{"formula": "rocksalt rubidium iodide", "xc": "DFT (PBE)", "calculated band gap [eV]": 3.8, "observed": "band gap 6.0 eV (rocksalt, 80 K, direct, Γ15(3/2)-Γ1 interband threshold, optical absorption)"}
{"formula": "Al3As2P", "sg": "#44", "xc": "HSE06+D4", "calculated band gap [eV]": 2.1}
{"formula": "Al2As2InSb", "sg": "#44", "xc": "vdW-DF-cx", "calculated band gap [eV]": 0.5}
{"formula": "CoIrNiSi6", "sg": "#107", "case": "+1.5% biaxial strain in the (001) plane", "xc": "r2SCAN meta-GGA", "calculated band gap [eV]": 0.0}
{"formula": "Pb2SO5", "sg": "C2/m", "case": "+2% biaxial strain in the (001) plane", "xc": "DFT (PBE)", "calculated band gap [eV]": 3.1}
{"formula": "BaCl6Sr2", "sg": "#174", "case": "-4.5% biaxial strain in the (0001) plane", "xc": "HSE06@PBE", "calculated band gap [eV]": 6.3}
{"formula": "potassium hexafluorobismuthate(V) (KBiF6)", "sg": "#132", "case": "at 4 GPa", "xc": "r2SCAN meta-GGA", "calculated band gap [eV]": 3.7}
{"formula": "H6NbScZr2", "sg": "#38", "case": "at 1.5 GPa", "xc": "HSE03", "calculated band gap [eV]": 0.0}
{"formula": "Bi6SeTe5", "sg": "#156", "case": "-3% biaxial strain in the (0001) plane, other dimensions held", "xc": "HSE06@PBE", "remark": "doubtful: the k-points may have missed a band edge, or a crossing of bands", "calculated band gap [eV]": 0.2}
{"formula": "YTaO4", "sg": "P-4m2", "xc": "PBE0@PBE", "calculated band gap [eV]": 5.1, "observed": "YTaO4 (P2/c): optical gap 5.1 eV (at an unstated temperature, from absorption and luminescence, on a powder)"}
{"formula": "GeO4Sn", "sg": "#65", "xc": "GW (G0W0 from LDA)", "calculated band gap [eV]": 2.9}
{"formula": "CuInO8W2", "sg": "#3", "xc": "LAK", "calculated band gap [eV]": 0.8}
{"formula": "CrTaTe4", "sg": "P2/m", "case": "spins alternating (010) planes", "xc": "rev-vdW-DF2", "calculated band gap [eV]": 0.0}
{"formula": "TiPtS4", "sg": "P2/m", "case": "on the lattice of HfPtS4", "xc": "PBE+D3(BJ)", "calculated band gap [eV]": 0.3}
{"formula": "Fe4O3S3", "sg": "R32", "xc": "TPSS", "remark": "not the ground state", "calculated band gap [eV]": 0.0}
{"formula": "HfZrO4", "sg": "P-4m2", "case": "-0.75% biaxial strain in the (001) plane", "xc": "DFT (PBE)", "calculated band gap [eV]": 4.3}
{"formula": "CaO6SrTiZr", "sg": "#216", "case": "on the lattice of SrCaHfZrO6", "xc": "DFT (PBE)", "calculated band gap [eV]": 2.2}
{"formula": "PtS2Se2Zr", "sg": "#10", "xc": "DFT-LDA", "calculated band gap [eV]": 0.3}
{"formula": "ClGa2P", "sg": "#166", "xc": "DFT (PBEsol)", "calculated band gap [eV]": 0.0}
{"formula": "CdPb2", "sg": "#139", "xc": "DFT (PBEsol)", "calculated band gap [eV]": 0.0}
{"formula": "O9Pb3SnTi2", "sg": "#99", "xc": "HSE06 hybrid DFT", "calculated band gap [eV]": 2.9}
{"formula": "2H-carborundum", "case": "+0.75% shear strain between [1-100] and [0001]", "xc": "HSE06@PBE", "calculated band gap [eV]": 3.2, "observed": "unstrained SiC (2H, P63mc): band gap 3.3 eV (298 K, indirect, approximate)"}
{"formula": "GaInO3", "sg": "#148", "case": "-1.2% biaxial strain in the (0001) plane", "xc": "GLLB-SC", "calculated band gap [eV]": 3.8, "observed": "unstrained GaInO3 (β-Ga2O3 type, C2/m): band gap 3.3 eV (approximate)"}
{"formula": "Mg3Sb2", "sg": "P-3m1", "case": "+1.6% uniaxial strain along [0001]", "xc": "GW (G0W0 from PBE)", "remark": "doubtful: the k-points may have missed a band edge, or a crossing of bands", "calculated band gap [eV]": 0.6, "observed": "unstrained Mg3Sb2 (P-3m1): band gap 0.82 eV (0 K)"}
{"formula": "HfZr3O8", "sg": "Pm", "case": "-2.4% biaxial strain in the (001) plane", "xc": "DFT (PBE)", "calculated band gap [eV]": 4.3}
{"formula": "AlN3ScY", "sg": "#44", "case": "-2% biaxial strain in the (010) plane", "xc": "DFT (PBEsol)", "calculated band gap [eV]": 0.4}
{"formula": "Al2BiGaO6", "sg": "#6", "xc": "RPBE", "calculated band gap [eV]": 2.4}
{"formula": "CN2Nb6", "sg": "#164", "case": "-1% biaxial strain in the (0001) plane", "xc": "DFT (PBEsol)", "calculated band gap [eV]": 0.0}
{"formula": "cubic tricesium antimonide", "xc": "GW (G0W0 from PBEsol)", "calculated band gap [eV]": 1.7, "observed": "band gap 1.6 eV (DO3)"}
{"formula": "Ti4Pt3NiSi8", "sg": "Pm", "xc": "optB88-vdW", "calculated band gap [eV]": 0.0}
{"formula": "N8Sn3Zr3", "sg": "#44", "xc": "HSE03", "calculated band gap [eV]": 1.8}
{"formula": "Sc5InN6", "sg": "P2/m", "case": "+2.4% biaxial strain in the (001) plane, other dimensions held", "xc": "DFT (PBE)", "calculated band gap [eV]": 0.5}